Computed values

formula, space group, case, method, remark, result, observed
NbI5, P-1, -, r2SCAN meta-GGA, -, binding energy per atom relative to free atoms 2.66 eV per atom, -
Li4GeS4, Pnma, -, DFT (PBE), -, unit cell dimension a 14.127 angstrom; b 7.786 angstrom; cell parameter along the c axis 6.209 angstrom, "a = 14.034, b = 7.755, c = 6.15 Å (diffraction, on the paper's own axes)"
tetragonal barium peroxide, "I4/mmm, No. 139", -, B3LYP, -, calculated band gap 4.3 eV, -
ferroselite (iron diselenide), -, -, OFR2, -, longitudinal velocity of sound 6.07 km s⁻¹; transverse acoustic velocity 3.73 km s⁻¹; θ_D 482 K, "Debye temperature = 366 K (calorimetric, low-temperature limit)"
rhenium heptoxide, "P212121, No. 19", -, r²SCANh, -, average volume per atom 15 A^3/atom, volume = 14.38 Å³/atom (diffraction)
RbPb2Cl5, P21/c, -, HSE06+D3, -, calculated E_g (direct) 4.74 eV, band gap = 4.83 eV (monoclinic)
titanium trisulfide, "P21/m, No. 11", -, vdW-DF-cx, -, unit cell dimension a 4.937 angstrom; b 3.374 angstrom; cell parameter along the c axis 8.731 angstrom; β 97.35 deg, "a = 4.973, b = 3.405, c = 8.815 Å (powder XRD at room temperature, on the paper's own axes)"
YAg intermetallic, "Pm-3m, No. 221", -, vdW-DF2, -, average volume per atom 26 A^3/atom, volume = 23.52 Å³/atom (diffraction)
lead sesquioxide, "P21/c, No. 14", on the r2SCAN structure, G0W0@r²SCAN, -, calculated E_g (direct) 2.31 eV, -
scheelite-type barium tungstate, "I41/a, No. 88", -, r2SCAN meta-GGA, "of the electrons alone, at long wavelengths", Δn 0.000367, -
D024 Ni3Ti, -, -, r2SCAN meta-GGA, -, E_f -0.5 eV per atom, formation enthalpy = -140.3 kJ/mol
ZnWO4, P2/c, -, revPBE+D3, -, isotropic modulus of rigidity 50.1 GPa; E (polycrystalline average) 135 GPa; Poisson's ratio (polycrystalline average) 0.342; c11 217 GPa; c12 96.9 GPa; c13 110 GPa, -